Simulation summary

Q: What does PBEsol, at 300 K with vibrations give for cubic BiCdNa (space group F-43m, No. 216)?
A: The PBEsol volume at 300 K including vibrational effects is 28.93 Å³/atom.

Q: What does PBEsol, at 300 K with vibrations give for orthorhombic Ba2Cu3P4 (space group Ibam, No. 72)?
A: The PBEsol volume at 300 K including vibrational effects is 19.40 Å³/atom.

Q: What does PBEsol, at 300 K with vibrations give for orthorhombic B2Na3O6Y (space group P212121, No. 19)?
A: The PBEsol volume at 300 K including vibrational effects is 12.44 Å³/atom.
In experiments on B2Na3O6Y (P21/c), the volume is 12.17 Å³/atom (diffraction).

Q: What does PBEsol, at 300 K with vibrations give for cubic DyTl (space group Pm-3m, No. 221)?
A: The PBEsol volume at 300 K including vibrational effects is 26.23 Å³/atom.
When DyTl (Pm-3m) is measured, the volume is 26.22 Å³/atom (diffraction).

Task: estimate the PBEsol, at 300 K with vibrations result for Ca2Pt3Si5 (space group Ibam).
Answer: PBEsol volume at 300 K including vibrational effects 17.17 Å³/atom

Task: estimate the PBEsol, at 300 K with vibrations result for hexagonal CuHg2Mg3Sr3 (space group P-62m, No. 189).
Answer: PBEsol volume at 300 K including vibrational effects 27.82 Å³/atom

Q: What does PBEsol, at 300 K with vibrations give for cubic In12PdY4 (space group Im-3m, No. 229)?
A: The PBEsol volume at 300 K including vibrational effects is 23.75 Å³/atom.

Task: estimate the PBEsol, at 300 K with vibrations result for tetragonal H4Ni4Sc (space group I4/m, No. 87).
Answer: PBEsol volume at 300 K including vibrational effects 7.76 Å³/atom

Q: What does PBEsol, at 300 K with vibrations give for rhombohedral Ga6P8YZn2 (space group R-3m, No. 166)?
A: The PBEsol volume at 300 K including vibrational effects is 20.05 Å³/atom.

Task: estimate the PBEsol, at 300 K with vibrations result for hexagonal BSiY (space group P-6m2, No. 187).
Answer: PBEsol volume at 300 K including vibrational effects 14.84 Å³/atom

Q: What does PBEsol, at 300 K with vibrations give for ThFe2B6 (space group Immm)?
A: The PBEsol volume at 300 K including vibrational effects is 9.07 Å³/atom.

Task: estimate the PBEsol, at 300 K with vibrations result for tetragonal Hg2RuTlTm4 (space group P4/mmm, No. 123).
Answer: PBEsol volume at 300 K including vibrational effects 22.65 Å³/atom